Computed values

| Formula | Space group | experimental value | Theory | Remark | Result |
|---|---|---|---|---|---|
| CuMnRuO₆ | P3̄1c | - | r2SCAN+U | - | magnetization M 0.44 Bohr magnetons per atom |
| Na3Th(CO3)4 | R32 | - | DFT (r2SCAN) | - | Nv at 300 K 1.7e+21 cm⁻³; energy separation to the next valence band of the same spin 0.00 eV; energy offset to the valence-band maximum of the other spin channel 0.02 eV |
| MgPd₅Pt₂ | Pbam | - | DFT (r2SCAN) | - | Pd 4d electron count per atom (filled states) 9.3; barycentre of the filled part of the Pd 4d band referenced to the Fermi energy -2.65 eV; Pt 5d electron count per atom (filled states) 9.1; barycentre of the filled part of the Pt 5d band referenced to the Fermi energy -2.89 eV |
| ordered LaIn₀.₇₅Ga₀.₂₅ | Pmm2 | - | DFT (r2SCAN) | - | magnetization M 0.07 Bohr magnetons per atom |
| La2Zn17 | R-3m | - | DFT (r2SCAN) | - | spectral width of the hyperbolic regime 0.00 eV; average interband ε₂ between 800 and 2500 nm 50 |
| TlGdAgTe3 | Cmcm | - | r2SCAN+rVV10 | - | Gd 4f electron count per atom (filled states) 7.1; barycentre of the filled part of the Gd 4f band referenced to the Fermi energy -4.95 eV; Te 5s electron count per atom (filled states) 1.8; barycentre of the filled part of the Te 5s band referenced to the Fermi energy -10.51 eV; Te 5p electron count per atom (filled states) 4.4; barycentre of the filled part of the Te 5p band referenced to the Fermi energy -1.84 eV |
| Cu₃Nb₂O₈ | P1̄ | Cu3Nb2O8 (P-1): band gap 2.5 eV (film, 145 nm, 295 K, UV-vis absorption edge) | hybrid DFT (HSE06) | - | calculated direct gap Eg^dir 3.62 eV |
| La₂RhS | Cmcm | - | r2SCAN+rVV10 | metallic, and in good metals electrons carry most of the heat | Pugh's ratio B/G 2.62; longitudinal wave speed cL 4.24 km s⁻¹; sound velocity vT (shear mode) 2.13 km s⁻¹; average sound speed v_avg 2.39 km s⁻¹; Debye temp. 245 K; minimum phonon thermal conductivity 0.56 W/m-K |
| PtIn₃ | Pnma | - | DFT (r2SCAN) | - | free-carrier plasma energy without interband screening 5.09 eV; smallest principal value of unscreened ħω_p 4.46 eV; energy of the lowest-lying plasmon 12.23 eV; −ε′/ε″ (633 nm) 0.47; percentage of solar radiation absorbed by an opaque slab 29 %; visible light transmittance of a 10 nm film 15 % |
| BaTcO4Cl | C2/m | - | r2SCAN shifted to the HSE06 gap | - | refractive index nb at 589 nm 1.85; refractive index at 589 nm normal to the ab plane 1.90; refractive index at 589 nm for light polarized along a 1.93 |
| Y₂Au₃Ga₂ | C2/m | - | DFT (r2SCAN) | - | Y 4d projected DOS at the Fermi level (states/eV per Y atom) 0.74; Au 5d projected DOS at the Fermi level (states/eV per Au atom) 0.088; Ga 4s projected DOS at the Fermi level (states/eV per Ga atom) 0.026; Ga 4p projected DOS at the Fermi level (states/eV per Ga atom) 0.45 |
| HfPd₂Zn₃ | P6/mmm | - | DFT (r2SCAN) | - | Hf 5d electron count per atom (filled states) 3.1; barycentre of the filled part of the Hf 5d band referenced to the Fermi energy -2.13 eV; Pd 4d electron count per atom (filled states) 9.4; barycentre of the filled part of the Pd 4d band referenced to the Fermi energy -3.59 eV; Zn 3d electron count per atom (filled states) 10; barycentre of the filled part of the Zn 3d band referenced to the Fermi energy -7.50 eV |